Simulation summary

Crystal  Space group  Functional  Calculated band gap E$_{g}$ [eV]  lab value
HfZr2AlC4  Pmmm  HSE06 hybrid DFT  0.00  -
B$_{2}$F$_{2}$O$_{3}$Sn  P31m, no. 157  DFT-LDA  4.45  band gap 5.1 eV (powder, UV-vis reflectance)